We ran PBE on Ni₂Co₂RuSi₁₀ [#107] (at 12 GPa) and found that its calculated band gap is 0.00 eV. In experiments on WMoS4 (alloy, P63/mmc), the band gap is 1.4 eV (photoluminescence at ambient conditions). When WMoS4 [P-6m2] is calculated with PBE0@PBE, the calculated band gap is 1.94 eV. When SbNbCl₄I₄ [#65] is calculated with PBE+D3(BJ) (remark: doubtful: the cells may differ in a second way, such as a distortion that only some of them made, so their differences needn't come from the stated change), the calculated band gap is 0.00 eV. We ran HSE06@PBE on Cs₂ClBr [#12] (+1.6% biaxial strain in the (001) plane) and found that its calculated band gap is 5.51 eV. When Mo4SeTe7 [P3m1] (+1.5% biaxial strain in the (0001) plane) is calculated with HSE06@PBE, the calculated band gap is 0.70 eV. When ScInN2 [P3m1] (-3% biaxial strain in the (0001) plane, other dimensions held) is calculated with PBEsol, the calculated band gap is 1.62 eV. When AlBNP [#187] (-2.4% biaxial strain in the (0001) plane) is calculated with HSE06@PBE, the calculated band gap is 1.09 eV. We ran LDA on Ru₅Si₃ [#193] (on the lattice of Fe5Si3) and found that its calculated band gap is 0.00 eV. In experiments on Cu2GeS3 (Cc), the band gap is 1.65 eV (powder, 295 K, quantum-efficiency edge). We ran r2SCAN on monoclinic Cu₂GeS₃ and found that its calculated band gap is 0.43 eV. When Nb₄TaC₅ [#166] (+1.5% biaxial strain in the (0001) plane) is calculated with PBE, the calculated band gap is 0.00 eV. When BaO2 [Pnma] (at 1.5 GPa) is calculated with HSE06@PBE, the calculated band gap is 5.28 eV. When CuAu-ordered AlGaAs₂ [#115] (+3% uniaxial strain along [100], other dimensions held) is calculated with HSE06@PBE, the calculated band gap is 1.51 eV. When In2SbBi [P4mm] is calculated with optB86b-vdW, the calculated band gap is 0.00 eV. When CdMgTe₂ [#156] is calculated with HSE06@PBE, the calculated band gap is 1.95 eV. We ran GW (G0W0@PBEsol) on NbAlO₄ [#115] (at 10 GPa) and found that its calculated band gap is 3.71 eV. When Zr₃S₄ [#65] (+1.5% biaxial strain in the (100) plane) is calculated with PBE, the calculated band gap is 0.00 eV. As measured, GaLiO2 (orthorhombic, Pna21) has a band gap of 5.6 eV. When α-GaLiO₂ is calculated with GW (G0W0@PBE), the calculated band gap is 6.13 eV. When In₂AgLiTe₄ [#82] is calculated with PBE0@PBE, the calculated band gap is 2.23 eV. When Ga₃PAs₂ [#36] is calculated with PBEsol, the calculated band gap is 0.85 eV. When Al₃ScN₄ [#8] is calculated with PBE, the calculated band gap is 3.68 eV. When a sheet of PbPS3 is calculated with PBEsol, the calculated band gap is 1.99 eV. When W₂Se₃Te [#156] (+2% biaxial strain in the (0001) plane) is calculated with GW (G0W0@PBE), the calculated band gap is 0.96 eV. We ran HSE06@PBE on MgGeO₂ [#38] (at 10 GPa) and found that its calculated band gap is 1.56 eV. We ran HSE06@PBE on GeSi2O6 [C2] (+0.5% biaxial strain in the (001) plane) and found that its calculated band gap is 6.47 eV.